compound; symmetry; case; method; remark; result; experimental value
La2CoNiSe6; R-3; +4.5% shear strain between [1-100] and [0001]; SevenNet-l3i5 (machine-learned potential); -; "strain-induced change in total energy 1.917 meV per atom; shear stress σs 0.653 GPa"; -
ordered Ge0.75Si1.25C; Pm, monoclinic; (100) plane strained biaxially by +2.4%, remaining dimensions unchanged; r2SCAN; -; "electronic density of states near the Fermi level (within about 0.4 eV) 0.153 states/eV per atom; direction-averaged in-plane stress σip (positive for tension) 5.901 GPa"; -
ZrSi2O6; C222, orthorhombic; -3% biaxial strain parallel to (100); PBEsol; -; "maximum first-shell bond length around silicon 1.618 angstrom; perpendicular strain ε⊥ along the (100) normal 2.943 %"; -
LaSbTe3; P21/m, monoclinic; -; PBE; doubtful: the gap is so narrow that the bands may be crossed or inverted; theoretical band gap 0.12 eV; -
ordered W0.75Mo0.25O3; P4/mmm, tetragonal; -1.2% biaxial strain parallel to (110); r2SCAN; -; perpendicular strain ε⊥ along the (110) normal 0.942 %; -
CuSnPF; P4/mmm, tetragonal; -; PBEsol; -; volume per atom 16.9 Å^3/atom; -
Co3ZnF8; P2/m; -; PBE; -; formation energy from the elements -1.87 eV atom⁻¹; -
In2GaPAs2; P3m1; -; PBEsol; -; formation energy from the elements -0.20 eV atom⁻¹; -
paraelectric LiNbO3; R-3c; +3% biaxial strain in the (0001) plane; LDA; -; perpendicular strain ε⊥ along the (0001) normal -2.171 %; -
wurtzite cadmium sulfide; P63mc, hexagonal; (0001) plane strained biaxially by +3%, remaining dimensions unchanged; CHGNet 0.3.0+D3(BJ) (machine-learned potential); without LO-TO splitting; highest-frequency Γ mode without LO–TO splitting 277 cm^-1; CdS (F-43m): highest zone-centre phonon = 246 cm⁻¹ (film, 4.1 nm, 100 K, in situ resonant Raman)
ZrHfSi2O8; Amm2, orthorhombic; at 6 GPa; GLLB-SC; -; directionally averaged hole effective mass (harmonic mean) 1.872 mₑ; -
TaLi5O5; C2/m, monoclinic; +1.5% strain along the [100] axis, no transverse cell relaxation; PET-MAD-S 1.6 (machine-learned potential); -; "strain-induced change in total energy 1.180 meV per atom; uniaxial stress (tension positive) 2.573 GPa"; -
CuCo; Cmmm, orthorhombic; -; MACE-MPA-0 (machine-learned potential); without LO-TO splitting; highest-frequency Γ mode without LO–TO splitting 249 cm^-1; -
TiZrPbSrO6; Pmm2, orthorhombic; [001] axis strained uniaxially by +1.5%; PET-MAD-S 1.6 (machine-learned potential); -; "strain-induced change in total energy 1.009 meV per atom; uniaxial stress (tension positive) 1.458 GPa"; -
PtZrS4; P2/m, monoclinic; [010] axis strained uniaxially by +2.4%; MACE-MPA-0+D3(BJ) (machine-learned potential); -; "strain-induced change in total energy 5.050 meV per atom; uniaxial stress (tension positive) 3.357 GPa"; -
Al3Cu2Rh; Fmm2, orthorhombic; at 2.5 GPa; PBEsol; -; volume per atom 13.6 Å^3/atom; -
Sr2YCo13B2; P6/mmm; -; PBE; -; "unit-cell edge length a 5.126 angstrom; c 10.63 angstrom"; -
ordered CdS0.5Te0.5; P3m1, trigonal; -; PBE+D4; -; softest optical mode frequency at q = 0 (negative if unstable) 27.31 cm^-1; -
Cd4SSeTe2; P3m1, trigonal; P3m1-ordered, unlike-pair fraction 10%; PBE; -; volume per atom 32.0 Å^3/atom; -
Sn3Ge5C2; Imm2; +1.5% biaxial strain in the (001) plane; revPBE+D3(BJ); doubtful: the k-mesh, or the interpolation on it, may be too coarse; electronic density of states near the Fermi level (within about 0.2 eV) 0.175 states/eV per atom; -
CuInO; Aem2, orthorhombic; -; PBE; -; volume per atom 17.8 Å^3/atom; -
VAlO3; R32; -; PBEsol; doubtful: the average over energy may be far from the value at the Fermi level itself, and can even change the other way; electronic density of states near the Fermi level (within about 0.2 eV) 0.496 states/eV per atom; -
AgInO; C2/m, monoclinic; -; r2SCAN; -; formation energy from the elements -0.40 eV atom⁻¹; -
tungsten disulfide; Fd-3m, cubic; in the SnS2 lattice; PBEsol; doubtful; electronic density of states near the Fermi level (within about 0.4 eV) 1.113 states/eV per atom; -